Computed values

According to DFT-r2SCAN, PtCuAl (space group P3m1) (remark: without LO-TO splitting) has a top optical phonon of 352 cm⁻¹.
At the DFT-PBEsol level, SnRhMgLi (space group F$\bar{4}$3m) shows a density of 6.574 g/cm³, a mean distance to the nearest neighbour of 2.748 Å, a lattice constant a of 6.345 Å and a mean distance from the Rh site to its 8 nearest neighbours of 2.748 Å.
At the MS2 level, YHg2 (space group P6/mmm) shows a volume of 23.4 Å³ per atom. Experiment gives it a volume of 23.23 Å³/atom (diffraction).
At the PET-OMat-S (machine-learned potential) level, TiSnHfN$_{3}$ (space group I4mm) shows a lowest optical phonon at the zone centre (negative if imaginary) of 92.60 cm⁻¹.
According to DFT-r2SCAN, fluorite-type CoSi$_{2}$ (-3% uniaxial strain along [001], other dimensions held) has a resistivity times mean free path, ρλ (in the basal plane) of 8.943 10⁻¹⁶ Ω m², a resistivity times mean free path, ρλ (along c) of 9.560 10⁻¹⁶ Ω m², an energy relative to the unstrained cell of 10.11 meV/atom and a uniaxial stress, positive in tension of -8.967 GPa.
At the rigid-ion Morse (force field) level, ZnMgO$_{2}$ (space group P$\bar{4}$m2) (-1.6% biaxial strain in the (100) plane) shows a volume of 11.7 Å³ per atom.
According to DFT-PBEsol, HfTaC$_{2}$ (space group P4/mmm) has a density of states within about 0.2 eV of the Fermi level of 0.268 states/eV per atom, a mean Fermi velocity of 7.915 10⁵ m/s, a shear modulus (Hill average) of 222.7 GPa, a Young's modulus (Hill average) of 535.9 GPa, an elastic constant C11 of 578.6 GPa and an elastic constant C12 of 200.9 GPa. Experiment gives HfTaC2 (alloy, Fm-3m) a Young's modulus of 559.3 GPa.
At the PET-OMAD-S (machine-learned potential) level, LiPF6 (space group R-3) shows a volume of 11.3 Å³ per atom.
At the PET-OMAD-S (machine-learned potential) level, MgGeSe$_{3}$ (space group R$\bar{3}$) shows a volume of 22.2 Å³ per atom.
According to GW (G₀W₀@LDA), rock salt MgS has a computed smallest direct gap of 5.248 eV.
According to DFT-PBEsol, zinc blende HfC has a density of 10.02 g/cm³, a mean distance to the nearest neighbour of 2.173 Å, a lattice constant a of 5.017 Å and a mean distance from the Hf site to its 4 nearest neighbours of 2.173 Å. Experimentally, HfC (Fm-3m) has a density of 12.7 g/cm³ (ceramic, 298 K).
According to DFT-PBE, Al$_{5}$MoNbTi (space group P4/mmm) has a density of states within about 0.2 eV of the Fermi level of 0.581 states/eV per atom.
At the EAM (force field) level, B2 AuMg (space group Pm$\bar{3}$m) (-0.8% uniaxial strain along [001]) shows a lowest optical phonon at the zone centre (negative if imaginary) of 252.5 cm⁻¹.
At the PET-OMAD-S (machine-learned potential) level, fcc Ag (at 9 GPa) shows a bulk modulus of 159 GPa. Measurements on Ag (Fm-3m) at ambient pressure find a bulk modulus of 101.2 GPa (single crystal, from literature single-crystal elastic constants).
At the DFT-PBEsol level, CaCN$_{2}$ (space group R$\bar{3}$m) shows a bulk modulus of 75 GPa.
According to DFT-PBEsol, O3-NaRhO2 (space group R-3m) (+1% biaxial strain in the (11-20) plane) has a shear modulus (Hill average) of 66.69 GPa, a Young's modulus (Hill average) of 169.1 GPa, an energy relative to the unstrained cell of 1.483 meV/atom, a mean in-plane stress, positive in tension of 2.411 GPa and a Poisson's ratio (Hill average) of 0.268.
At the GW (G₀W₀@PBE) level, antifluorite Na$_{2}$Te (+0.8% uniaxial strain along [110]) shows a computed smallest direct gap of 3.483 eV.
At the DFT-PBE level, geikielite (TiMgO$_{3}$) shows an energy of formation of -2.94 eV per atom. In experiments on TiMgO3 (R-3), the formation enthalpy is -1570 kJ/mol (298 K, Kubaschewski's thermochemical tables).
At the PBE+D3 level, HgMgS$_{2}$ (space group P$\bar{4}$m2) shows a mean electron mass of 0.16 electron masses.
According to DFT-PBEsol, Mg$_{2}$SrAs$_{2}$ (space group P$\bar{3}$m1) has an elastic constant C33 of 89.37 GPa, an elastic constant C44 of 41.93 GPa, a Poisson's ratio (Hill average) of 0.205, a longitudinal speed of sound in a polycrystal of 5.115 km/s, a transverse speed of sound in a polycrystal of 3.115 km/s and an elastic Debye temperature of 352.1 K.
At the SevenNet-l3i5 (machine-learned potential) level, β-BeO (+1.5% shear strain between [100] and [001]) shows an energy relative to the unstrained cell of 0.650 meV/atom and a shear stress of 1.902 GPa.
At the MACE-MPA-0 (machine-learned potential) level, AlBPSb (space group P3m1) shows a volume of 20.2 Å³ per atom.
According to MACE-MPA-0 (machine-learned potential), beta-SiC (-0.8% uniaxial strain along [110]) has an energy relative to the unstrained cell of 0.850 meV/atom and a uniaxial stress, positive in tension of -3.230 GPa.
According to DFT-PBEsol, MgCN$_{2}$ (space group R$\bar{3}$m) (-1.2% biaxial strain in the (0001) plane) has an elastic constant C13 of 64.60 GPa, an elastic constant C33 of 404.8 GPa, an elastic constant C44 of 0.66 GPa, an energy relative to the unstrained cell of 1.934 meV/atom, a mean in-plane stress, positive in tension of -2.180 GPa and a Poisson's ratio (Hill average) of 0.399.